According to PBE, a neutral missing platinum atom (next to 2 Cu and 10 Pt) in cubic Pt7Cu (Fm-3m) (32-atom supercell) has a density of states within about 0.4 eV of the Fermi level of 1.208 states/eV per atom.

According to PBEsol, rhombohedral TiNbRu4Al2 (R-3m) (remark: doubtful) has a density of states within about 0.4 eV of the Fermi level of 0.457 states/eV per atom.

At the r2SCAN level, Nb3Co3Ni5 (Cm) shows a density of states within about 0.4 eV of the Fermi level of 0.728 states/eV per atom, a spin polarisation near the Fermi level of -33.02 % and a largest spin moment on one atom of 1.296 μB.

According to PBEsol, osmium-site vanadium in tetragonal OsO2 (P42/mnm) (1/8 substitution) has a density of states within about 0.4 eV of the Fermi level of 0.715 states/eV per atom.

At the r2SCAN level, Ta substituting for Nb in TiNbCuAl5 (P4/mmm) (1 in 4) shows a density of states within about 0.4 eV of the Fermi level of 0.638 states/eV per atom.

At the TPSS level, rhombohedral Li2AuAgCd4 (R3m) shows a density of states within about 0.4 eV of the Fermi level of 0.308 states/eV per atom.

According to r2SCAN, nitrogen-site oxygen (next to 2 Nb and 4 Zr) in orthorhombic ZrNbN2 (Pmma) (with 25% oxygen) has a density of states within about 0.4 eV of the Fermi level of 0.299 states/eV per atom.

According to PBEsol, selenium-site phosphorus (next to 3 Cu and 1 Zn) in rhombohedral CuZnSe2 (R3m) (with 25% phosphorus) has a density of states within about 0.4 eV of the Fermi level of 0.528 states/eV per atom.

According to PBEsol, pyrite-type PdAs2 has a density of states within about 0.4 eV of the Fermi level of 0.252 states/eV per atom.

According to r²SCAN+rVV10, HfPtSe4 (P-3m1) has a density of states within about 0.4 eV of the Fermi level of 0.091 states/eV per atom.

At the r2SCAN level, a neutral Te-on-Pd antisite in PdTeSe (P3m1) (27-atom cell) shows a density of states within about 0.4 eV of the Fermi level of 0.399 states/eV per atom.

At the LDA level, W substituting for Hf in C15 HfZn2 (Fd-3m) (1 in 8) shows a density of states within about 0.4 eV of the Fermi level of 0.853 states/eV per atom.

According to RPBE+D3, the neutral sulfur self-interstitial in trigonal Sn2S2SeTe (P3m1) (24-atom supercell) has a density of states within about 0.4 eV of the Fermi level of 0.292 states/eV per atom.

According to PBE, gold-site platinum in rhombohedral PdAu (R-3m) (biaxially strained by +1% in the (0001) plane ({111} in cubic notation), 25% replaced by platinum) (remark: doubtful) has a density of states within about 0.4 eV of the Fermi level of 0.945 states/eV per atom.

At the LDA level, tantalum-site antimony in hexagonal TaMoS4 (P-6m2) (with 8.33% antimony) shows a density of states within about 0.4 eV of the Fermi level of 0.253 states/eV per atom.

At the PBE level, trigonal AlWCN (P3m1) shows a density of states within about 0.4 eV of the Fermi level of 0.307 states/eV per atom.

According to PBE, platinum-site lead in tetragonal Pt2CuAl (P4/mmm) (1/16 substitution) has a density of states within about 0.4 eV of the Fermi level of 0.262 states/eV per atom.

According to MS2, a neutral missing boron atom in AlB2-type TiB2 (P6/mmm) (24-atom supercell) has a density of states within about 0.4 eV of the Fermi level of 0.259 states/eV per atom.

According to LAK, orthorhombic ordered Sn0.4Ge0.3Si0.3 (Imm2) has a density of states within about 0.4 eV of the Fermi level of 0.049 states/eV per atom.

According to r2SCAN, lead-site tin in rhombohedral Li4Au2GaPb (R3m) (1/4 substitution) has a density of states within about 0.4 eV of the Fermi level of 0.272 states/eV per atom.

According to r2SCAN, chlorine-site sulfur in a sheet of YCl (with 12.5% sulfur) has a density of states within about 0.4 eV of the Fermi level of 0.928 states/eV per atom.

Experiment gives Na2IrO3 (C2/m) an ordered moment of 0.22 μB (single crystal, for Ir, single-crystal neutron diffraction). At the r2SCAN level, honeycomb Na2IrO3 shows a density of states within about 0.4 eV of the Fermi level of 0.340 states/eV per atom, a spin polarisation near the Fermi level of -65.79 % and a largest spin moment on one atom of 0.451 μB.

According to r2SCAN, platinum-site gold in orthorhombic RuIrPtNiAl4 (Pmmm) (1/4 substitution) has a density of states within about 0.4 eV of the Fermi level of 0.333 states/eV per atom.

According to LDA, a neutral missing oxygen atom (next to 2 Mg and 2 Mo) in majindeite (Mg2Mo3O8) (26-atom supercell) (remark: doubtful: the average over energy may be far from the value at the Fermi level itself, and can even change the other way) has a density of states within about 0.4 eV of the Fermi level of 0.158 states/eV per atom.

At the RPBE level, tungsten-site tantalum in hP12-WB2 (with 25% tantalum) shows a density of states within about 0.4 eV of the Fermi level of 0.265 states/eV per atom.

At the r2SCAN level, monoclinic ordered PtGe0.5Si0.5 (Pm) shows a density of states within about 0.4 eV of the Fermi level of 0.248 states/eV per atom.

According to r2SCAN, monoclinic IrNi2CuPtAl5 (Cm) has a density of states within about 0.4 eV of the Fermi level of 0.330 states/eV per atom.

At the optB88-vdW level, Bi substituting for Te in HfSTe (P3m1) (1 in 9) shows a density of states within about 0.4 eV of the Fermi level of 0.277 states/eV per atom.

At the rev-vdW-DF2 level, P substituting for Si (site 2 of 4) in MoSi2C3 (P3m1) (1 in 16) shows a density of states within about 0.4 eV of the Fermi level of 0.254 states/eV per atom.

According to PBEsol, nickel-site palladium (next to 4 Co, 4 Fe and 4 Ni) in tetragonal Fe2Co3Ni3 (P-4m2) (with 16.7% palladium) has a density of states within about 0.4 eV of the Fermi level of 0.832 states/eV per atom, a spin polarisation near the Fermi level of -53.56 %, a net spin moment of the cell of 24.38 μB and a largest spin moment on one atom of 2.814 μB.

According to PBEsol, indium-site silicon (site 3 of 3) in tetragonal In5P3Bi2 (I-4m2) (with 10% silicon) has a density of states within about 0.4 eV of the Fermi level of 0.142 states/eV per atom.

According to PBEsol, neutral antisite aluminum on the gallium sublattice in cubic ordered Mo3Ga0.5Al0.5 (Pm-3) (32-atom supercell) has a density of states within about 0.4 eV of the Fermi level of 0.434 states/eV per atom.